Simulation summary

When hexagonal CsSe<sub>4</sub>TlY<sub>2</sub> (space group P-6m2, No. 187) (under uniaxial strain of -1% in the [0001] direction) is calculated with M06-SX, the computed band gap is 2.44 eV.
When rhombohedral Cl<sub>6</sub>SnZr (space group R-3, No. 148) is calculated with SOGGA, the computed smallest direct gap is 2.191 eV.
When rhombohedral MgO<sub>2</sub>Zn (space group R3m, No. 160) ((0001) biaxial strain, ε = -1.5%) is calculated with HSE06 hybrid DFT, the computed smallest direct gap is 3.202 eV. In the lab, MgO2Zn (alloy, P63mc) shows a band gap of 4.5 eV (film).
We ran DFT (PBEsol) on rhombohedral Gd<sub>3</sub>O<sub>12</sub>Sc<sub>3</sub>Te (space group R3, No. 146) and found that its net magnetic moment is 1.11 μB/atom.
When rhombohedral Mg<sub>3</sub>S<sub>3</sub>Se<sub>2</sub>Zn<sub>2</sub> (space group R3m, No. 160) (under 3 GPa) is calculated with r2SCAN meta-GGA (remark: without LO-TO splitting), the highest zone-center phonon frequency is 408 cm-1.
When tetragonal La<sub>4</sub>Pd<sub>3</sub>Pt<sub>3</sub>Sr<sub>2</sub> (space group I4/mmm, No. 139) is calculated with DFT (PBEsol), the bulk modulus is 70 GPa.
When trigonal SiP (silicon phosphide) (space group P-3m1, No. 164) ((0001) biaxial strain, ε = -2%) is calculated with rev-vdW-DF2, the energy relative to the unstrained cell is 9.884 meV/atom and the mean in-plane stress, positive in tension is -3.934 GPa.
When monoclinic As<sub>8</sub>CoFeMn<sub>2</sub> (space group C2/m, No. 12) is calculated with MACE-MPA-0 (machine-learned potential), the bulk modulus is 111 GPa.